Simulation summary

## BiP3Rh4S4 (P1, triclinic), P1 ordered phase, 42% dissimilar pairs
LDA results
mean electron mass: 1.69 m_e

## MoO5Sr2 (I4mm, tetragonal)
TPSS results
remark: doubtful
hole mass (harmonic mean over directions): 4.627 m_e

## CdIn4P4S (R3m, rhombohedral), (0001) in-plane biaxial strain of +2%
PBEsol results
volume: 26.0 Å³/atom

## hcp Fe (P63/mmc), spins 120° spiral
WC results
remark: doubtful: it includes the strain energy of another functional's geometry
energy relative to the parallel start: 0.004 meV per Fe atom

## Mg3HfTi2Ag6 (Cmmm), +2% uniaxial strain along [100], other dimensions held
MS-PBEl results
net moment: 0.26 μB/atom

## InS (P-3m1, trigonal)
PBEsol+D3 results
volume: 24.7 Å³/atom
experiment: InS (Pnnm): volume 23.29 Å³/atom (diffraction)

## FeMnNi5Pd (P4/mmm, tetragonal)
PBEsol results
energy of formation: -0.07 eV/atom

## CrO4Sc (Cmcm, orthorhombic)
r²SCAN results
density: 3.427 g/cm³
mean distance to the nearest neighbour: 1.765 Å
lattice constant a: 5.652 Å
lattice constant b: 8.392 Å
lattice constant c: 6.578 Å
shortest distance from Cr to another atom: 1.668 Å

## tetragonal CaO3Ti (I4/mcm, tetragonal), uniaxial strain ε = -0.75% along [110]
PBEsol results
energy relative to the unstrained cell: 0.578 meV/atom
uniaxial stress, positive in tension: -2.221 GPa

## MoO6W (P3m1, trigonal)
r²SCAN results
volume: 14.1 Å³/atom

## Al2PtRu (P4/mmm, tetragonal), P4/mmm ordered phase, 67% dissimilar pairs
PBEsol results
volume: 13.5 Å³/atom

## BeGeNa2Sb2 (P3m1, trigonal)
PBEsol results
volume: 25.3 Å³/atom

## AlGaNb2O8 (Cm), +1% uniaxial strain along [001], other dimensions held
PBEsol results
remark: doubtful
mean electron mass: 1.42 m_e

## MoReSe4, sheet, +1% uniaxial strain along a shortest lattice vector
PBEsol results
density of states within about 0.2 eV of the Fermi level: 0.456 states/eV per atom
energy relative to the unstrained cell: 0.943 meV/atom
uniaxial stress, positive in tension: 0.922 N/m

## In7Pb5 (Pmm2, orthorhombic)
vdW-DF3-opt1 results
density of states within about 0.4 eV of the Fermi level: 0.462 states/eV per atom

## Be2Hg3Se3Te2 (R3m, rhombohedral), under an applied pressure of 4 GPa
r²SCAN results
density: 8.374 g/cm³
mean distance to the nearest neighbour: 2.606 Å
mean distance from the Hg site to its 6 nearest neighbours: 2.925 Å

## MnNi8PdPt2 (Amm2, orthorhombic)
HSE06 results
net moment: 1.06 μB/atom

## Ag4GeS6Si (Cm, monoclinic), under an applied pressure of 8 GPa
MS1 results
hole mass (harmonic mean over directions): 0.904 m_e

## Ca2I6Sn (R-3m, rhombohedral)
LDA results
mean electron mass: 0.38 m_e

## PdSn3 (Pmmn, orthorhombic), (001) in-plane biaxial strain of -1%
r²SCAN results
lattice constant a: 3.489 Å
lattice constant b: 5.952 Å
lattice constant c: 8.931 Å
density: 8.282 g/cm³
mean distance to the nearest neighbour: 2.781 Å
shortest distance from Pd to its first shell of neighbours: 2.763 Å

## Sn3Te4 (R-3m, rhombohedral), (0001) in-plane biaxial strain of -0.75%
rVV10 results
density of states within about 0.2 eV of the Fermi level: 0.339 states/eV per atom
energy relative to the unstrained cell: 0.742 meV/atom
mean in-plane stress, positive in tension: -0.481 GPa

## Al2I6Sn (R3, rhombohedral)
r2SCAN+D3(BJ) results
hole mass (harmonic mean over directions): 1.014 m_e

## MgSe4TeZn4 (Imm2, orthorhombic), -3.6% (001) biaxial strain, out-of-plane dimension fixed
r²SCAN results
mean distance to the nearest neighbour: 2.436 Å
shortest distance from Zn to its first shell of neighbours: 2.412 Å
longest distance from Zn to its first shell of neighbours: 2.549 Å

## NbSe4Te2V2 (P3m1, trigonal), in the unit cell of NbMo2Se4Te2
HSE06+D3(BJ) results
density of states within about 0.2 eV of the Fermi level: 0.130 states/eV per atom
spin polarisation near the Fermi level: 1.96 %
largest spin moment on one atom: 1.366 μB